We ran r2SCAN meta-GGA on BTa2 in Cmcm, #63 and found that its atomic volume is 13.6 A^3/atom. Experimentally, BTa2 (I4/mcm) has a volume of 13.56 Å³/atom (diffraction).
When Sc2Co3Cu in R-3m is calculated with r2SCAN meta-GGA, the ρ_calc is 6.51 g/cc, the energy relative to competing phases is -5 meV per atom, the cohesive energy per atom is 4.63 eV atom⁻¹ and the electronic DOS g(EF) is 0.54 per eV per atom.
We ran DD-r²SCANH on Ca3(PO4)2 in R-3m and found that its minimum direct energy gap less the fundamental gap with the dielectric-dependent hybrid DD-r²SCANH is 0.00 eV.
When the (10-17) surface of BaLaS2 in R-3m is calculated with DFT (PBE), the work function Φ is 2.47 eV.
When the Ni Σ5(310) GB with B is calculated with VASP (PBEsol), the grain boundary energy per unit area is 0.050 J m⁻², the segregation energy E_seg is -1.64 eV per solute, the grain-boundary embrittlement energy E_emb is -0.762 eV per solute and the segregation energy of the most weakly bound solute is -1.64 eV.
When the H–Si–O–Si–Cl dimer structure is calculated with DFT (PBE), the strain and crowding energy E_strain+crowding is 0.13 eV per dimer and the ionization energy is 5.40 eV.
We ran r2SCAN meta-GGA on B6S4Si in P-3m1, #164 and found that its ρ_calc is 2.13 g/cc and its cohesive energy per atom is 5.21 eV atom⁻¹.
When Si: the Si(001) surface with 1 C, 2 O and 3 H added, structure ae08a0 is calculated with our DFT code (PBEsol), the total energy change from the initial state is 0.37 eV.
When B6Ga5O18Sc in P-3, #147 is calculated with r2SCAN meta-GGA, the ρ_calc is 4.69 g/cc, the energy relative to competing phases is 2 meV per atom and the cohesive energy per atom is 6.05 eV atom⁻¹.
We ran band alignment in G0W0 (on r²SCAN's bands) on the (10-11) facet of GeO6PbTi in P312, #149 and found that its IP (G0W0) is 8.73 eV and its EA (G0W0, most stable surface) is 6.17 eV.
When As4Cs6LaO16Sc in C2/m, #12 is calculated with r2SCAN meta-GGA, the formation enthalpy is -2.17 eV atom⁻¹.
We ran r²SCAN+rVV10 on BrCdCl in P3m1, #156 and found that its net spin moment is 0.00 Bohr magnetons per atom.